Simulation summary

CoAgCs₃O₄ (space group Immm) by DFT-r2SCAN => computed Eg (direct) 1.34 eV
Ni₃P₄ (space group C2/m) by DFT-PBE => volume per atom 13.1 Å³ per atom
NiCo₃ (space group P6₃/mmc) by DFT-PBEsol => volume per atom 10.4 Å³ per atom
Heusler Co2MnSb (space group Fm-3m), double counting: fixed, kelvin: 1200 by PBEsol+DMFT at 1200 K with a fixed double counting, paramagnetic => gap in the paramagnetic DMFT spectral function 0.0 eV, maximum persistent local magnetic moment along one axis in the paramagnetic state (DMFT) 3.5 Bohr magnetons, largest DMFT instantaneous local moment m_inst along the spin quantisation axis 3.60 Bohr magnetons
Co₃La₂O₉ (space group P3̄m1) by DFT-r2SCAN => magnetic moment 0.52 μB per atom
germanium arsenide (GeAs) (space group R3m) by r²SCAN+D4 => density ρ 5.10 g/cm3, decomposition energy (negative if stable) 109 meV/atom, DOS at the Fermi level 0.25 per eV per atom [measured: GeAs (tetragonal high-pressure phase (distorted NaCl), quenched, I4mm): density = 6.1 g/cm³ (X-ray density)]
Cu₉Cs₁₀Br₆Cl₁₄ (space group Immm) by DFT-r2SCAN (remark: the magnetic order is undecided) => magnetic moment 0.03 μB per atom
RuMnY (space group Imma) by DFT-r2SCAN => density ρ 7.50 g/cm3, cohesive energy (E_coh) 4.84 eV per atom, DOS at the Fermi level 0.705 per eV per atom
RuCoFeGe (space group P2₁/m) by DFT-r2SCAN => density ρ 9.52 g/cm3, decomposition energy (negative if stable) 90 meV/atom, cohesive energy (E_coh) 5.05 eV per atom, DOS at the Fermi level 0.31 per eV per atom
Tm3SiN (space group Imma) by DFT-r2SCAN => enthalpy of formation -1.09 eV per atom
double perovskite TiMnLa₂O₆ by DFT-PBE => volume per atom 12.9 Å³ per atom
Ru₂Fe₂Sr₄O₁₁ (space group I4/mmm) by r²SCAN+U => enthalpy of formation -2.20 eV per atom
Ni₂SrO₄Br (space group P2₁/m) by DFT-r2SCAN => computed Eg (direct) 0.50 eV
weberite-type Na₂Te₂O₇ by G₀W₀@r²SCAN (with r²SCAN's spin-orbit coupling added) => computed Eg^dir (G0W0+SOC) 3.48 eV, computed minimum direct gap minus fundamental gap from G0W0 with spin-orbit coupling 0.01 eV
B2 CdY (space group Pm3̄m) by DFT-r2SCAN => bulk modulus 62 GPa
Be₂Pt (space group Pnma) by DFT-r2SCAN => density ρ 11.35 g/cm3, decomposition energy (negative if stable) 35 meV/atom, cohesive energy (E_coh) 5.05 eV per atom, DOS at the Fermi level 0.23 per eV per atom
CdNa₂GeO₄ (space group Pc) by DFT-HSE06 => computed energy band gap 3.88 eV
Fe₂CdF₆ (space group C2/m) by DFT-PBE => enthalpy of formation -2.00 eV per atom
AlPtSr (space group Pnma) by DFT-r2SCAN => enthalpy of formation -0.89 eV per atom
NiTaB₂ (space group Pnma) by DFT-r2SCAN => magnetic moment 0.00 μB per atom
MnMgGd₂O₆ (space group R3̄) by r²SCAN+U+rVV10 => magnetic moment 0.00 μB per atom
Lu₂Ca₂O₅ (space group R3m) by DFT-r2SCAN => computed energy band gap 3.42 eV
KSn3As3 (space group Pnma) by r²SCAN+rVV10 => magnetic moment 0.00 μB per atom
vacancy-ordered double perovskite cesium titanium(IV) iodide by DFT-HSE06 => computed energy band gap 1.79 eV [measured: band gap = 1.02 eV]
Fe₃O₂F₅ (space group Cmmm) by r²SCAN+U => magnetic moment 0.00 μB per atom
RbCs₂Te₂ (space group C2/m) by r²SCAN+rVV10 => density ρ 3.99 g/cm3, decomposition energy (negative if stable) 65 meV/atom, cohesive energy (E_coh) 2.60 eV per atom
ZnBaS₂ (space group Pnma) by DFT-r2SCAN => magnetic moment 0.00 μB per atom
Cr3Si-type PtTa₃ by DFT-PBE => magnetic moment 0.00 μB per atom
Ba2CdAs2 (space group Cmc21) by DFT-HSE06 => volume per atom 32.8 Å³ per atom [measured: volume = 32.18 Å³/atom (150 K, diffraction)]
NiTcF6 (space group R-3) by r²SCAN+U => density ρ 4.53 g/cm3
NiSrF₆ (space group R3̄m) by r²SCAN+U => density ρ 4.48 g/cm3
VTaB₄ (space group Immm) by DFT-PBE => volume per atom 8.6 Å³ per atom